{"formula": "tetragonal HfMnO6Sr2", "sg": "P4/mmm, #123", "case": "biaxially strained by -1.2% in the (001) plane", "xc": "GGA-PBEsol", "remark": "not the ground state", "lattice parameter along the a axis [Å]": 3.940, "c-axis lattice parameter [Å]": 7.840, "density ρ [g cm⁻³]": 6.884, "mean nearest-neighbour (NN) spacing [Å]": 2.076, "shortest Hf–neighbor distance in the first coordination shell [Å]": 1.970, "longest Hf bond length in the first coordination shell [Å]": 2.075}
{"formula": "rutile O2V", "case": "biaxially strained by -2% in the (001) plane", "xc": "GGA-PBEsol", "lattice parameter along the a axis [Å]": 4.449, "c-axis lattice parameter [Å]": 2.851, "density ρ [g cm⁻³]": 4.881, "mean nearest-neighbour (NN) spacing [Å]": 1.883, "shortest O–neighbor distance in the first coordination shell [Å]": 1.883, "longest O bond length in the first coordination shell [Å]": 1.904, "experiment": "unstrained O2V (C4 (rutile type), P42/mnm): density = 4.65 g/cm³; unstrained O2V (rutile, P42/mnm): a = 4.53, c = 2.869 Å (high-temperature tetragonal phase)"}
{"formula": "trigonal AlGaN2", "sg": "P3m1, #156", "case": "biaxially strained by -1% in the (0001) plane", "xc": "GGA-PBE", "lattice parameter along the a axis [Å]": 3.141, "c-axis lattice parameter [Å]": 15.49, "density ρ [g cm⁻³]": 4.694, "mean nearest-neighbour (NN) spacing [Å]": 1.916, "shortest Ga–neighbor distance in the first coordination shell [Å]": 1.936, "longest Ga bond length in the first coordination shell [Å]": 1.982}
{"formula": "SrFe2Al2O7", "sg": "C2/c", "xc": "PBE+U", "lattice parameter along the a axis [Å]": 13.62, "b [Å]": 9.395, "c-axis lattice parameter [Å]": 5.677, "β angle of the conventional unit cell [°]": 106.9}
{"formula": "trigonal Se2TaTe2W", "sg": "P3m1, #156", "xc": "rev-vdW-DF2", "lattice parameter along the a axis [Å]": 3.488, "c-axis lattice parameter [Å]": 13.54, "density ρ [g cm⁻³]": 9.057, "mean nearest-neighbour (NN) spacing [Å]": 2.644, "shortest W–neighbor distance in the first coordination shell [Å]": 2.574, "longest W bond length in the first coordination shell [Å]": 2.739}
{"formula": "rhombohedral HfO3Sn", "sg": "R-3, #148", "case": "biaxially strained by -3% in the (0001) plane", "xc": "rev-vdW-DF2", "lattice parameter along the a axis [Å]": 5.251, "c-axis lattice parameter [Å]": 21.09, "density ρ [g cm⁻³]": 6.831, "mean nearest-neighbour (NN) spacing [Å]": 2.080, "shortest O–neighbor distance in the first coordination shell [Å]": 2.062, "longest O bond length in the first coordination shell [Å]": 2.150}
{"formula": "orthorhombic Co2F6Rb", "sg": "Imma, #74", "xc": "PBE+U", "lattice parameter along the a axis [Å]": 7.362, "b [Å]": 7.398, "c-axis lattice parameter [Å]": 10.28}
{"formula": "H-BLaO3", "xc": "GGA-PBE", "lattice parameter along the a axis [Å]": 4.189, "b [Å]": 5.129, "c-axis lattice parameter [Å]": 6.428, "density ρ [g cm⁻³]": 5.009, "mean nearest-neighbour (NN) spacing [Å]": 1.587, "β angle of the conventional unit cell [°]": 108.4, "experiment": "a = 6.348, b = 5.084, c = 4.186 Å (diffraction, on the paper's own axes), density = 5.06 g/cm³ (high-temperature monoclinic, directly measured density)"}
{"formula": "AlInN2", "sg": "Cm", "case": "-0.75% biaxial strain in the (001) plane", "xc": "r²SCAN", "lattice parameter along the a axis [Å]": 12.03, "b [Å]": 3.278, "c-axis lattice parameter [Å]": 5.799, "density ρ [g cm⁻³]": 5.553, "mean nearest-neighbour (NN) spacing [Å]": 1.953, "shortest In–neighbor distance in the first coordination shell [Å]": 2.096}
{"formula": "trigonal GeSi", "sg": "P3m1, #156", "xc": "GGA-PBEsol", "lattice parameter along the a axis [Å]": 3.913, "c-axis lattice parameter [Å]": 12.82, "density ρ [g cm⁻³]": 3.934, "mean nearest-neighbour (NN) spacing [Å]": 2.382}
{"formula": "orthorhombic GeHfO8Zr2", "sg": "Amm2, #38", "xc": "r²SCAN", "lattice parameter along the a axis [Å]": 3.581, "b [Å]": 6.886, "c-axis lattice parameter [Å]": 10.68, "density ρ [g cm⁻³]": 7.083, "mean nearest-neighbour (NN) spacing [Å]": 1.957, "shortest Zr–neighbor distance in the first coordination shell [Å]": 1.924}
{"formula": "monoclinic Fe3Ni3Se8", "sg": "C2/m, #12", "case": "biaxially strained by -4.5% in the (001) plane", "xc": "DFT-LDA", "lattice parameter along the a axis [Å]": 11.01, "b [Å]": 3.359, "c-axis lattice parameter [Å]": 12.09, "density ρ [g cm⁻³]": 8.033, "mean nearest-neighbour (NN) spacing [Å]": 2.287, "shortest Se–neighbor distance in the first coordination shell [Å]": 2.264}
{"formula": "HfTiSi2", "sg": "Pmc21", "case": "+3% biaxial strain in the (001) plane", "xc": "DFT-LDA", "lattice parameter along the a axis [Å]": 3.775, "b [Å]": 10.40, "c-axis lattice parameter [Å]": 6.469, "density ρ [g cm⁻³]": 7.387, "mean nearest-neighbour (NN) spacing [Å]": 2.546, "shortest Hf–neighbor distance in the first coordination shell [Å]": 2.645}
{"formula": "monoclinic PtS2Se2Ta", "sg": "C2/m, #12", "xc": "PBE+D3(BJ)", "lattice parameter along the a axis [Å]": 12.64, "b [Å]": 3.545, "c-axis lattice parameter [Å]": 6.069, "density ρ [g cm⁻³]": 8.226, "mean nearest-neighbour (NN) spacing [Å]": 2.473, "β angle of the conventional unit cell [°]": 117.4}
{"formula": "NbTe4W", "case": "free-standing 2D crystal", "xc": "GGA-PBE", "lattice parameter along the a axis [Å]": 3.604, "b [Å]": 6.246, "mean nearest-neighbour (NN) spacing [Å]": 2.757, "distance between the outermost atomic planes [Å]": 3.834, "shortest Nb–neighbor distance in the first coordination shell [Å]": 2.798, "longest Nb bond length in the first coordination shell [Å]": 2.830}
{"formula": "ReS4V", "case": "free-standing 2D crystal", "xc": "r²SCAN", "lattice parameter along the a axis [Å]": 3.123, "b [Å]": 5.430, "mean nearest-neighbour (NN) spacing [Å]": 2.346, "distance between the outermost atomic planes [Å]": 3.035}
{"formula": "orthorhombic Al4GaIn2P7", "sg": "Imm2, #44", "case": "biaxially strained by -0.5% in the (001) plane", "xc": "GGA-PBE", "lattice parameter along the a axis [Å]": 3.957, "b [Å]": 27.72, "c-axis lattice parameter [Å]": 5.662, "density ρ [g cm⁻³]": 3.338, "mean nearest-neighbour (NN) spacing [Å]": 2.403, "shortest In–neighbor distance in the first coordination shell [Å]": 2.532}
{"formula": "W3GeSi5", "sg": "Imm2", "case": "+0.8% biaxial strain in the (001) plane", "xc": "GGA-PBE", "lattice parameter along the a axis [Å]": 3.275, "b [Å]": 9.836, "c-axis lattice parameter [Å]": 7.909, "density ρ [g cm⁻³]": 9.967, "mean nearest-neighbour (NN) spacing [Å]": 2.601, "shortest Ge–neighbor distance in the first coordination shell [Å]": 2.639}
{"formula": "trigonal AlInN3Sc", "sg": "P3m1, #156", "xc": "r²SCAN", "lattice parameter along the a axis [Å]": 3.125, "c-axis lattice parameter [Å]": 30.53, "density ρ [g cm⁻³]": 5.887, "mean nearest-neighbour (NN) spacing [Å]": 2.180, "shortest Sc–neighbor distance in the first coordination shell [Å]": 2.207, "longest Sc bond length in the first coordination shell [Å]": 2.231}
{"formula": "InGaN2", "sg": "P-4m2", "case": "+1% uniaxial strain along [110]", "xc": "GGA-PBEsol", "lattice parameter along the a axis [Å]": 3.350, "c-axis lattice parameter [Å]": 4.769, "density ρ [g cm⁻³]": 6.596, "mean nearest-neighbour (NN) spacing [Å]": 2.018, "shortest N–neighbor distance in the first coordination shell [Å]": 1.976, "longest N bond length in the first coordination shell [Å]": 2.142}
{"formula": "Nb2O5", "sg": "Pmmn", "case": "+1.2% biaxial strain in the (001) plane", "xc": "GGA-PBE", "lattice parameter along the a axis [Å]": 3.886, "b [Å]": 13.16, "c-axis lattice parameter [Å]": 3.982, "density ρ [g cm⁻³]": 4.334, "mean nearest-neighbour (NN) spacing [Å]": 1.876, "shortest O–neighbor distance in the first coordination shell [Å]": 1.791, "experiment": "unstrained Nb2O5 (phase not stated): density = 4.47 g/cm³"}
{"formula": "GaAlSb2", "sg": "R3m", "xc": "GGA-PBE", "lattice parameter along the a axis [Å]": 4.402, "c-axis lattice parameter [Å]": 21.56, "density ρ [g cm⁻³]": 4.686, "mean nearest-neighbour (NN) spacing [Å]": 2.694}
{"formula": "ZB InP", "xc": "GGA-PBEsol", "lattice parameter along the a axis [Å]": 5.878, "density ρ [g cm⁻³]": 4.768, "mean nearest-neighbour (NN) spacing [Å]": 2.545, "shortest P–neighbor distance in the first coordination shell [Å]": 2.545, "longest P bond length in the first coordination shell [Å]": 2.545, "experiment": "a = 5.869 Å (cubic), density = 4.81 g/cm³ (cubic, 300 K)"}
{"formula": "rhombohedral BiFe2O6Sc", "sg": "R3, #146", "case": "FM ordering", "xc": "DFT-LDA", "lattice parameter along the a axis [Å]": 5.232, "c-axis lattice parameter [Å]": 13.38, "density ρ [g cm⁻³]": 7.248, "mean nearest-neighbour (NN) spacing [Å]": 1.966}
{"formula": "tetragonal O3W", "sg": "P-42_1m, #113", "xc": "GGA-PBE", "lattice parameter along the a axis [Å]": 7.654, "c-axis lattice parameter [Å]": 3.919, "density ρ [g cm⁻³]": 6.708, "mean nearest-neighbour (NN) spacing [Å]": 1.810, "experiment": "O3W (P21/c): density = 7.16 g/cm³"}
{"formula": "cubic AgF6K2Ru", "sg": "Fm-3m, #225", "xc": "GGA-PBEsol", "lattice parameter along the a axis [Å]": 8.617, "density ρ [g cm⁻³]": 4.164, "mean nearest-neighbour (NN) spacing [Å]": 2.238}
{"formula": "TaNBr", "sg": "P-3m1", "case": "+4.5% biaxial strain in the (0001) plane", "xc": "PBE+D3(BJ)", "lattice parameter along the a axis [Å]": 3.352, "c-axis lattice parameter [Å]": 22.62, "density ρ [g cm⁻³]": 8.295, "mean nearest-neighbour (NN) spacing [Å]": 2.361, "shortest Br–neighbor distance in the first coordination shell [Å]": 2.685, "longest Br bond length in the first coordination shell [Å]": 3.352}
{"formula": "orthorhombic BCo", "sg": "Pnma, #62", "case": "under 10 GPa", "xc": "r²SCAN", "lattice parameter along the a axis [Å]": 5.055, "b [Å]": 3.018, "c-axis lattice parameter [Å]": 3.855, "density ρ [g cm⁻³]": 7.877, "mean nearest-neighbour (NN) spacing [Å]": 1.937, "shortest Co–neighbor distance in the first coordination shell [Å]": 2.048, "experiment": "BCo (Pnma): a = 5.247, b = 3.045, c = 3.954 Å (Guinier powder XRD, on the paper's own axes); BCo (Pnma) at ambient pressure: density = 7.32 g/cm³ (theoretical density)"}
{"formula": "cubic CCr6Cu2N", "sg": "Fm-3m, #225", "case": "biaxially strained by +1.2% in the (111) plane", "xc": "GGA-PBEsol", "lattice parameter along the a axis [Å]": 7.542, "density ρ [g cm⁻³]": 7.205, "mean nearest-neighbour (NN) spacing [Å]": 2.031, "shortest Cr–neighbor distance in the first coordination shell [Å]": 1.877, "longest Cr bond length in the first coordination shell [Å]": 1.894, "strain perpendicular to the (111) plane [%]": -1.388}
{"formula": "cubic perovskite AlO3Y", "sg": "Pm-3m, #221", "case": "under 15 GPa", "xc": "GGA-PBE", "lattice parameter along the a axis [Å]": 3.633, "density ρ [g cm⁻³]": 5.674, "mean nearest-neighbour (NN) spacing [Å]": 1.967, "shortest O–neighbor distance in the first coordination shell [Å]": 1.817, "longest O bond length in the first coordination shell [Å]": 1.817, "relative volume change [%]": -6.299, "experiment": "AlO3Y (orthorhombic, Pnma): density = 5.35 g/cm³ (single crystal, undoped)"}
{"formula": "monoclinic GaInO3", "sg": "Cm, #8", "case": "-1.5% uniaxial strain parallel to [010]", "xc": "GGA-PBEsol", "lattice parameter along the a axis [Å]": 12.62, "b [Å]": 3.182, "c-axis lattice parameter [Å]": 6.026, "density ρ [g cm⁻³]": 6.462, "mean nearest-neighbour (NN) spacing [Å]": 1.945, "shortest O–neighbor distance in the first coordination shell [Å]": 1.853}
{"formula": "trigonal PtSe4Zr", "sg": "P-3m1, #164", "xc": "PBE+D3(BJ)", "lattice parameter along the a axis [Å]": 3.729, "c-axis lattice parameter [Å]": 11.08, "density ρ [g cm⁻³]": 7.492, "mean nearest-neighbour (NN) spacing [Å]": 2.602, "shortest Pt–neighbor distance in the first coordination shell [Å]": 2.515, "longest Pt bond length in the first coordination shell [Å]": 2.515}